First-principles data

Formula	Symmetry	System	Theory	Remark	Result	expt.
bct Sn	I4/mmm	-	PBE+D3	-	compression modulus 47 GPa	bulk modulus 56.65 GPa (body-centered tetragonal, high-pressure phase, extrapolated to zero pressure, diamond anvil XRD)
MgCdZnO3 (magnesium cadmium zinc oxide)	P3m1	-	hybrid DFT (HSE06)	-	calculated lowest direct band-gap energy E_dir 1.313 eV	-
ScGe2GaTe5	P3m1	-	MACE-MPA-0 (machine-learned potential)	doubtful: it includes the strain energy of another functional's geometry	ΔHf -0.44 eV atom⁻¹	-
MoCrO6 (molybdenum chromium oxide)	Amm2	+1.2% isotropic strain within the (001) plane	DFT (PBEsol)	-	volume per atom 13.9 Å³ per atom	-
Ta2AgCu3 intermetallic	P3m1	-	SevenNet-0 (machine-learned potential)	-	ΔHf 0.24 eV atom⁻¹	-
rhombohedral perovskite LaCrO3	-	-	SevenNet-0 (machine-learned potential)	-	volume per atom 12.2 Å³ per atom	volume 11.79 Å³/atom (diffraction)
Sn4Si3C	P3m1	-	DFT (r2SCAN)	-	DOS near EF (about ±0.2 eV) 0.073 states/eV per atom	-
Ga4PAs3	P-43m	-	PET-OMat-S (machine-learned potential)	-	min. optical phonon freq. at Γ (imag. as negative) 72.93 cm⁻¹	-